## MgO in R3m
r2SCAN meta-GGA results
average volume per atom: 12 A^3/atom
observed: MgO (Fm-3m): volume 9.35 Å³/atom (300 K, diffraction)

## monoclinic SrGa₂O₄ in P2₁, No. 4
r2SCAN meta-GGA results
average volume per atom: 14 A^3/atom
observed: SrGa2O4 (P21/c): volume 14.42 Å³/atom (diffraction)

## RbAuTeSe2 in C2/c
DFT (PBEsol) results
average volume per atom: 30 A^3/atom

## rhombohedral NiF₃ in R-3c, No. 167
HSE12s results
average volume per atom: 12 A^3/atom

## orthorhombic SO₂Cl₂ in Fdd2, No. 43, at 4 GPa
optB88-vdW results
average volume per atom: 17 A^3/atom

## Ru2CuAl9 in P-3m1
DFT-LDA results
average volume per atom: 14 A^3/atom

## Fr2WOCl5 in I4mm
r2SCAN meta-GGA results
average volume per atom: 31 A^3/atom

## Nb2NiSi2 in Immm
DFT-LDA results
average volume per atom: 14 A^3/atom

## monoclinic In₂AlPAs₂ in Cm, No. 8
r2SCAN meta-GGA results
average volume per atom: 26 A^3/atom

## Cr3Si-type Nb₃Si, -0.5% uniaxial strain along [110]
MS-PBEl results
average volume per atom: 16 A^3/atom
observed: unstrained Nb3Si (Pm-3m): volume 18.79 Å³/atom (diffraction)

## CsIrO2 in P-3m1
r²SCAN+D3(BJ)-ATM results
average volume per atom: 15 A^3/atom

## orthorhombic Mn₆Al₂GaSi₃ in Immm, No. 71
HSE06 hybrid DFT results
remark: doubtful: it relaxed to a cell whose proportions differ from the given one's by over 8%
average volume per atom: 15 A^3/atom

## orthorhombic Nb₃B₄ in Immm, No. 71, -1.6% biaxial strain in the (100) plane
r²SCAN+SOC results
average volume per atom: 10 A^3/atom
observed: unstrained Nb3B4 (Immm): volume 10.97 Å³/atom (diffraction)

## MgHg2ZnS4 in I-42m
DFT (PBEsol) results
average volume per atom: 23 A^3/atom

## Ba3Ti2S7 in I4/mmm, at 0.5 GPa
DFT (PBEsol) results
average volume per atom: 23 A^3/atom

## rhombohedral Cs₃Ga₃Sb₂AsH₃ in R3, No. 146
PET-MAD-S 1.6 (machine-learned potential) results
average volume per atom: 27 A^3/atom